Computed values

We ran r²SCAN+rVV10 on Li2GeVO5 (P4/nmm) and found that its ΔHf is -2.35 eV per atom.

When Sr2TiO4 (I4/mmm) is measured, the formation enthalpy is -2288 kJ/mol (298 K, Kubaschewski's thermochemical tables). When Ruddlesden-Popper Sr2TiO4 (I4/mmm) is calculated with r²SCANh, the ΔHf is -3.36 eV per atom.

We ran PBE on La7Pt8Bi3 (P6/mmm) and found that its ΔHf is -1.07 eV per atom.

When RbOsOF4 (P4/m) is calculated with r2SCAN, the ΔHf is -2.26 eV per atom.

When Ba2CoFeO6 (R-3m) is calculated with r²SCAN+U, the ΔHf is -2.05 eV per atom.

When L12 Pt3Zn (Pm-3m) is calculated with r2SCAN, the ΔHf is -0.36 eV per atom.

When TlBaI3 (R3c) is calculated with HSEsol, the ΔHf is -1.44 eV per atom.

When SrNiO2 (Cmcm) is calculated with PBE, the ΔHf is -1.79 eV per atom.

We ran r2SCAN on MgAu2RhO4 (P2/m) and found that its ΔHf is -1.15 eV per atom.

We ran r²SCAN+U on FeSc2AlO6 (P-6m2) and found that its ΔHf is -3.22 eV per atom.

When SrHfF6 (R-3m) is calculated with r²SCAN+rVV10, the ΔHf is -4.14 eV per atom.

When Cs2ZrTe3 (Cmcm) is calculated with PBE, the ΔHf is -0.99 eV per atom.

When CuSn (P-6m2) is calculated with r²SCAN+rVV10, the ΔHf is 0.23 eV per atom.

When RuPS (P2_1/c) is calculated with r²SCAN+rVV10, the ΔHf is -0.79 eV per atom.

We ran PBEsol on ErS2 (P4/nmm) and found that its ΔHf is -1.78 eV per atom.

When GdCr2Si2C (P4/mmm) is calculated with r2SCAN, the ΔHf is -0.44 eV per atom.

When CaIrSn3 (I4mm) is calculated with PBE, the ΔHf is -0.38 eV per atom.

We ran r²SCAN+U on Mn2F3 (P-31m) and found that its ΔHf is -2.45 eV per atom.

We ran r2SCAN on Na3Mn2O2S2 (C2) and found that its ΔHf is -1.50 eV per atom.

When GdFeSi (P4/nmm) is calculated with r²SCAN+rVV10, the ΔHf is -0.54 eV per atom.

We ran r²SCAN+rVV10 on SrPb4Te5 (I4/mmm) and found that its ΔHf is -0.79 eV per atom.

We ran r²SCAN+rVV10 on KBa2Te2 (P4/nmm) and found that its ΔHf is -1.63 eV per atom.

We ran r²SCAN+U on hexagonal MnInO3 (P6_3cm) and found that its ΔHf is -1.98 eV per atom.

When Tl2Ag3InTe4 (P2_1/m) is calculated with r²SCAN+rVV10, the ΔHf is -0.25 eV per atom.

When RbGaF4 (Pmmn) is calculated with r2SCAN, the ΔHf is -3.02 eV per atom.

When Ta2ReOs (Fm-3m) is calculated with PBE, the ΔHf is -0.34 eV per atom.

When Sm3BiN (Pm-3m) is calculated with PBEsol, the ΔHf is -1.00 eV per atom.

We ran LDA on LiCuNbO4 (C2/c) and found that its ΔHf is -2.17 eV per atom.

Experimentally, Fe2O3 (hematite, R-3c) has a formation enthalpy of -196.5 kcal/mol, or -1.704 eV/atom (298 K). We ran r²SCAN+U on Fe2O3 (C2/m) and found that its ΔHf is -1.54 eV per atom.

When SrIn2O4 (Fd-3m) is calculated with PBE, the ΔHf is -1.92 eV per atom.

We ran r²SCAN+rVV10 on PbCN2 (R3) and found that its ΔHf is 0.06 eV per atom.

We ran r2SCAN on CsRu(PO4)2 (P-3) and found that its ΔHf is -2.00 eV per atom.